Calculated properties

Formula & Space group & lab value & Theory & Cell volume per atom [Å^3/atom] \\
\hline
orthorhombic Fe4GaB4 & No. 71 & - & r2SCAN meta-GGA & 8.7 \\
orthorhombic VPtSi & No. 62 & - & r2SCAN meta-GGA & 14.4 \\
triclinic RbSb(CO3)F2 & No. 1 & - & r2SCAN meta-GGA & 18.2 \\
orthorhombic TlSCN & No. 57 & - & r2SCAN meta-GGA & 21.7 \\
Sr2(BH4)I3 & R3m & - & r2SCAN meta-GGA & 26.0 \\
BaRh2Ge2 & I4/mmm & - & r2SCAN meta-GGA & 21.4 \\
monoclinic LuCBr & No. 12 & - & r²SCAN+rVV10 & 20.0 \\
tetragonal CaYbSn2 & No. 123 & - & r2SCAN meta-GGA & 27.1 \\
rhombohedral RbCl3 & No. 166 & - & r²SCAN+rVV10 & 27.8 \\
rhombohedral SrZr(BO3)2 & No. 148 & - & r2SCAN meta-GGA & 12.2 \\
monoclinic LiSbP2Se6 & No. 4 & - & r²SCAN+rVV10 & 24.4 \\
orthorhombic Tl5SbO5 & No. 36 & volume 19.52 Å³/atom (diffraction) & r2SCAN meta-GGA & 20.4 \\
orthorhombic CsCuHfS3 & No. 63 & - & r2SCAN meta-GGA & 23.8 \\
K5BN2Cl2 & Immm & - & r2SCAN meta-GGA & 25.0 \\
Cs2InGaBr6 & Fm-3m & - & r²SCAN+rVV10 & 34.3 \\
tetragonal MoAs & No. 109 & - & r²SCAN+rVV10 & 16.1 \\
monoclinic CuMg2IBr4 & No. 11 & - & r²SCAN+rVV10 & 26.7 \\
K2HBr5 & P2/m & - & r²SCAN+rVV10 & 33.3 \\
hexagonal MoRuB3 & No. 186 & - & r2SCAN meta-GGA & 9.8 \\
tetragonal CuAg3Al8 & No. 123 & - & r²SCAN+rVV10 & 15.6 \\
cubic YMg2 & No. 227 & YMg2 (P63/mmc): volume 25.47 Å³/atom (diffraction) & r2SCAN meta-GGA & 26.0 \\
rhombohedral K2Pb2O3 & No. 155 & K2Pb2O3 (I213): volume 21.31 Å³/atom (diffraction) & HSE06 hybrid DFT & 23.0 \\
monoclinic CdSbSe2I & No. 12 & - & r2SCAN meta-GGA & 29.7 \\
orthorhombic Rb2CdIn4As & No. 59 & - & DFT (PBEsol) & 29.8 \\
tetragonal CaCuF4 & No. 140 & volume 12.43 Å³/atom (diffraction) & r²SCAN+rVV10 & 12.3 \\
hexagonal Sr3BiCuSnTe6 & No. 173 & - & r2SCAN meta-GGA & 35.0 \\
tetragonal TiCrH3 & No. 129 & - & r2SCAN meta-GGA & 7.7 \\
rhombohedral BaCaAc2Te4 & No. 166 & - & r²SCAN+rVV10 & 37.0 \\
NbW & Cmmm & - & r2SCAN meta-GGA & 16.8 \\
cubic PaS & No. 225 & - & DFT (PBEsol) & 20.2 \\
SrCd6Bi & P4/mmm & - & DFT (PBE) & 25.9 \\
monoclinic K2Zn2TeS4 & No. 12 & - & r²SCAN+rVV10 & 25.8 \\